Ti₂LaBaN₅ (space group P4/mmm)
functional: BEEF-vdW
volume per atom: 14.6 Å^3/atom

PbZrMg₂O₆ (space group R3)
functional: r2SCAN meta-GGA
volume per atom: 11.8 Å^3/atom

orthorhombic chromium monoboride
functional: r2SCAN meta-GGA
volume per atom: 8.2 Å^3/atom
experiment: volume 8.55 Å³/atom (diffraction)

AlCo₅ (space group P6̄2m), under biaxial strain of +2% in the (0001) plane
functional: PET-OMat-S (machine-learned potential)
volume per atom: 11.5 Å^3/atom